DFT results

formula & space group & case & functional & atomic volume [Å3/atom] & experiment \\
\hline
W2MoN3 & R3 & +1.6% biaxial strain in the (0001) plane & GGA-PBEsol & 11.8 & - \\
PbFCl-type BaFCl & - & - & PET-OMat-S (machine-learned potential) & 24.3 & volume 23.25 Å³/atom (diffraction) \\
InAl₅N₆ & Cm, no. 8 & - & r²SCAN & 11.2 & - \\
BP & Fmm2, no. 42 & - & rev-vdW-DF2 & 16.4 & BP (F-43m): volume 11.77 Å³/atom (diffraction) \\
LiCuS & P4/nmm, no. 129 & - & r²SCAN & 14.4 & - \\
La₃Rh₂ & R3̄, no. 148 & - & PET-OMat-S (machine-learned potential) & 26.8 & - \\
quartz (SiO₂) & P3₂21, no. 154 & external pressure of 5 GPa & CHGNet 0.3.0+D3(BJ) (machine-learned potential) & 11.2 & SiO2 (P3121) at ambient pressure: volume 12.56 Å³/atom (diffraction) \\
LaYS3 & P3m1 & - & LDA & 23.5 & - \\